DFT results

At the GGA-PBE level, NaRb₃H₄ [Pmmm, #47] (+0.5% uniaxial strain along [010]) shows an electron band mass of 0.49 mₑ.
At the GGA-PBE level, NbNiAl₂ [I4̄m2, #119] (-1.5% biaxial strain in the (001) plane) (remark: without LO-TO splitting) shows a top zone-centre optical mode of 381 cm-1.
At the rev-vdW-DF2 level, As₄PI [P4mm, #99] shows an enthalpy of formation of 0.26 eV/atom.
According to rev-vdW-DF2, an ultrathin sheet of Hf₂TiS₃Se₃ (+3% biaxial strain in its plane) has a valence band maximum below the vacuum level of 6.08 eV.
According to MEAM (force field), FePd [Pm-3m] (remark: not the ground state; without LO-TO splitting) has a top zone-centre optical mode of 244 cm-1.
According to GLLB-SC, BaSrZr2O6 [P4/mmm] (+1.2% biaxial strain in the (001) plane) (remark: doubtful) has a hole effective mass (harmonic mean over directions) of 1.573 mₑ.
At the HSEsol level, NaLaTi2O6 [Amm2] (on the lattice of NaLaHf2O6) shows a calculated bandgap of 3.79 eV.
According to vdW-DF-cx, antifluorite Mg₂Pb has a lowest zone-centre optic mode frequency (negative when imaginary) of 182.7 cm-1.
At the LDA level, Ge₂Si [I4/mmm, #139] (remark: doubtful) shows an electronic density of states near the Fermi level (within about 0.2 eV) of 0.442 states/eV per atom.
At the revPBE level, MoN [P6₃/mmc, #194] (-2% biaxial strain in the (0001) plane) shows a density of states at the Fermi energy of 0.371 states/eV per atom, an energy relative to the unstrained structure of 18.72 meV per atom and a mean in-plane stress (negative in compression) of -15.15 GPa.
At the r²SCAN+rVV10 level, HfPtTe₄ [P2/m, #10] shows an electronic density of states near the Fermi level (within about 0.2 eV) of 0.291 states/eV per atom.
At the r²SCAN level, CsMnCl₃ [R3̄m, #166] (remark: not the ground state) shows a max. atomic spin moment ms of 4.519 Bohr magnetons.
According to GGA-PBE, Li₂Pt [P6/mmm, #191] has an electronic density of states near the Fermi level (within about 0.2 eV) of 0.235 states/eV per atom and a Fermi velocity averaged over the Fermi surface of 8.041 10⁵ m/s.
According to GGA-PBE, Cs2Li2SiO4 [P-1] (-2.4% biaxial strain in the (100) plane) (remark: doubtful) has a hole effective mass (harmonic mean over directions) of 4.029 mₑ.
At the PET-OMat-S (machine-learned potential) level, Zn3InAlO6 [R3m] (-1% biaxial strain in the (0001) plane) shows an energy relative to the unstrained structure of 1.831 meV per atom and a mean in-plane stress (negative in compression) of -2.518 GPa.
When SnS2 (2H polytype, hexagonal layered, P-3m1) is measured, the band gap is 2.25 eV (single crystal, 300 K, FTIR optical absorption). At the r²SCAN+rVV10 level, SnS₂ [I4̄2d, #122] shows a calculated bandgap of 2.15 eV.
According to LDA, rock-salt AgF [Fm3̄m, #225] (-1.2% uniaxial strain along [001]) has a Fermi velocity averaged over the Fermi surface of 2.274 10⁵ m/s, an energy relative to the unstrained structure of 0.171 meV per atom and an axial stress under uniaxial loading (tensile positive) of -0.397 GPa.
At the MACE-MPA-0 (machine-learned potential) level, Al₈P₇As [Pmm2, #25] (+2% uniaxial strain along [010], other dimensions held) shows an energy relative to the unstrained structure of 4.239 meV per atom and an axial stress under uniaxial loading (tensile positive) of 3.188 GPa.
According to RPBE, Cs₂TaBiS₆ [Fm3̄m, #225] (on the lattice of Cs2TaNbS6) has an electronic density of states near the Fermi level (within about 0.2 eV) of 0.844 states/eV per atom.
Experimentally, Ba2NaOsO6 (Fm-3m) has a volume of 14.23 Å³/atom (diffraction). At the SevenNet-0 (machine-learned potential) level, cubic double perovskite Ba₂NaOsO₆ shows an average volume per atom of 14.8 A^3/atom.
At the GGA-PBEsol level, Sc₂In₂Al₃N₇ [R3m, #160] (+3% biaxial strain in the (0001) plane) shows an average volume per atom of 10.9 A^3/atom.
In the lab, MgTiO3 (R-3) at ambient pressure shows a volume of 10.25 Å³/atom (diffraction). According to PET-MAD-S 1.6 (machine-learned potential), geikielite (MgTiO₃) (at 2.5 GPa) has an average volume per atom of 10.1 A^3/atom.
According to r²SCAN, chalcopyrite ZnSnP₂ has an electron band mass of 0.10 mₑ.
According to GGA-PBEsol, NiCu9 [P-6m2] has an enthalpy of formation of 0.01 eV/atom.